At the DSH level, Cs₂SeCl₄Br₂ (space group I4/mmm) (biaxially strained by +3% in the (001) plane, cell otherwise fixed) shows a calculated band gap of 4.1 eV.
According to GLLB-SC, In₂Al₂P₃As (space group P4̄m2) (+3% uniaxial deformation along [110]) has a calculated band gap of 2.0 eV.
According to AM05, ordered Cd₀.₇₅Hg₀.₂₅S (space group R3m) has a calculated band gap of 0.7 eV.
According to r2SCAN, RbKTl₂Br₃Cl (space group Pm) has a calculated band gap of 3.7 eV.
According to HSE06, CaLaPdZn₂ (space group Imm2) (under biaxial strain of -1.2% in the (100) plane) has a calculated band gap of 0.0 eV.
According to optB86b-vdW, Y₂Sc₃In₂N₇ (space group R3m) (under biaxial strain of -4.5% in the (0001) plane) has a calculated band gap of 0.3 eV.
According to sX-LDA, Ta₂MoAu (space group Fm3̄m) has a calculated band gap of 0.0 eV.
At the r2SCAN+rVV10 level, In₄Al₂PAs₅ (space group P3m1) shows a calculated band gap of 0.9 eV.
According to GW (G0W0 from HSE06), Zn₄As₂IBr (space group I4̄) (under biaxial strain of -0.8% in the (100) plane) has a calculated band gap of 2.6 eV.
According to HSE03, RuCoNiAl₃ (space group P4mm) (biaxially strained by +2% in the (110) plane, cell otherwise fixed) has a calculated band gap of 0.0 eV.
At the TASK level, Hf₂TiS₅Se (space group Cm) (+4.5% uniaxial deformation along [100]) shows a calculated band gap of 1.0 eV.
At the HISS level, TiNbCu₄ (space group Immm) shows a calculated band gap of 0.0 eV.
According to HSE06, zircon-type scandium vanadate (external pressure of 2 GPa) has a calculated band gap of 4.3 eV. When ScVO4 (I41/amd) at ambient pressure is measured, the optical gap is 3.49 eV (77 K, lowest band of the luminescence excitation spectrum).
According to optB86b-vdW, Rb₂Sn₂PSb (space group P3m1) has a calculated band gap of 0.3 eV.
According to HSE06, Cd3ZnS2Se2 (space group P3m1) has a calculated band gap of 1.8 eV.
At the HISS level, CdAl₄P₄Te (space group R3m) shows a calculated band gap of 1.1 eV.
According to AM05, MgCr₂SnO₆ (space group R3) (lattice fixed to that of MnCr₂SnO₆) has a calculated band gap of 1.1 eV.
According to HSE06, ordered Mg₀.₅Zn₀.₅O (space group I4₁/amd) (-1.6% uniaxial deformation along [001]) has a calculated band gap of 3.9 eV. Measurements on Mg0.5Zn0.5O (alloy) find a band gap of 4.5 eV (film, metastable solid solution).
According to MN12-SX, KTlTeSe₄ (space group Cm) has a calculated band gap of 1.5 eV.
According to HSE06, Ba₄Ag₃AuSb₄ (space group C2) has a calculated band gap of 0.4 eV.
According to HSE06, PrInSe₂ (space group Amm2) (remark: doubtful) has a calculated band gap of 0.3 eV.
According to B3PW91, CsRbTe (space group F-43m) has a calculated band gap of 3.1 eV.
According to r2SCAN, ordered Cd₀.₆Zn₀.₄Te (space group R3m) has a calculated band gap of 1.2 eV. In the lab, Cd0.6Zn0.4Te (alloy, F-43m) shows a band gap of 1.84 eV (film, 4.5 K, exciton photoluminescence plus binding energy).
At the HSE06 level, chalcopyrite BeSiN2 (space group I-42d) shows a calculated band gap of 4.9 eV.
According to HSE06, discandium carbide (Sc₂C) (space group R3̄m) (remark: doubtful) has a calculated band gap of 0.2 eV.
At the HSE06 level, InGa₂AlAs₄ (space group R3m) shows a calculated band gap of 0.9 eV.
At the MVS level, alpha-copper gallium oxide (external pressure of 2.5 GPa) shows a calculated band gap of 1.6 eV. As measured, CuGaO2 (R-3m) at ambient pressure has a band gap of 2.55 eV (powder, optical absorption).
At the r2SCAN+D3(BJ) level, BaBiO₂Br (space group I4mm) shows a calculated band gap of 2.3 eV.
At the LAK level, SnHfSiGeO₇ (space group P1) (-1.2% uniaxial deformation along [001]) shows a calculated band gap of 3.5 eV.
According to HSE06, MgYGaO₄ (space group Imma) has a calculated band gap of 4.3 eV.
According to HSE06, VRh₂Pt (space group Ama2) has a calculated band gap of 0.0 eV.
At the M08-SO level, Ag₂ZrCl₆ (space group R3̄) (under biaxial strain of +2% in the (0001) plane) shows a calculated band gap of 7.0 eV.